Calculated properties

Calculations on the (110) surface of NbAs2 (C2/m) (9.3 Å film) with MS2 yield a work function of 4.91 eV. Calculations on orthorhombic lanthanum platinum silicide (LaPt2Si2) (Cmme) with r2SCAN yield an electronic DOS in a window of about ±0.4 eV centered on the Fermi energy of 0.457 states/eV per atom. With PBEsol, we obtain for the neutral fluorine interstitial (F_{i}) in rhombohedral AlInNSb (R3m) (28 atoms/cell) an electronic DOS in a window of about ±0.4 eV centered on the Fermi energy of 0.231 states/eV per atom. Calculations on the (10-10) surface plane of hexagonal niobium rhenium silicide (NbReSi) (P-62m) (17.8 Å thick) with PBE yield a surface energy per unit area of 2.56 J m-2. With PBE, we obtain for orthorhombic ordered CoNiAs1.5P0.5 (Pmm2) (remark: doubtful: the cell and its end members may not have kept one structure) a ΔE_mix vs. Pmma CoNiAs2 and Pmma CoNiP2 of 9.898 meV/atom. Calculations on a lead atom occupying an indium lattice site (Pb_{In}) in hexagonal indium nitride (x_Pb = 25%) with HSE06 yield a calculated E_LUMO − E_HOMO of 0.000 eV. With r2SCAN, we obtain for monoclinic indium gallium sulfide (InGaS3) (C2/m) a unit-cell parameter a of 16.46 angstrom, a lattice constant b of 3.774 angstrom, a lattice parameter c of 7.188 angstrom, a crystal density of 4.268 g/cm^3, a mean nearest-neighbour (NN) spacing of 2.338 angstrom and a cell angle beta (conventional cell) of 101.9 deg. Calculations on rhombohedral Ti2CN (R-3m) with PBE yield an electronic DOS in a window of about ±0.2 eV centered on the Fermi energy of 0.337 states/eV per atom and an average electron speed at the Fermi level of 5.905 10⁵ m/s. With rev-vdW-DF2, we obtain for CdI2-type MgI2 (P-3m1) (remark: doubtful: it includes the strain energy of another functional's geometry) an E_f of -1.39 eV per atom. Experiment gives it a formation enthalpy of -86 kcal/mol, or -1.24 eV/atom (298 K). With MACE-MPA-0 (machine-learned potential), we obtain for a boron atom occupying a silicon lattice site (B_{Si}) (site 3 of 3) in monoclinic Sn2Si5Ge7 (Cm) (site fraction 1/10) a substitutional energy of 1.37 eV. Calculations on the (001) surface plane of bcc iron (8.5 Å thick) with r2SCAN yield a work function of 3.75 eV. In the lab, it shows a work function of 4.67 eV ((001) face). Calculations on monoclinic intermetallic TiMoAl4 (C2/m) with PET-OMAD-S (machine-learned potential) yield an E_f of -0.32 eV per atom.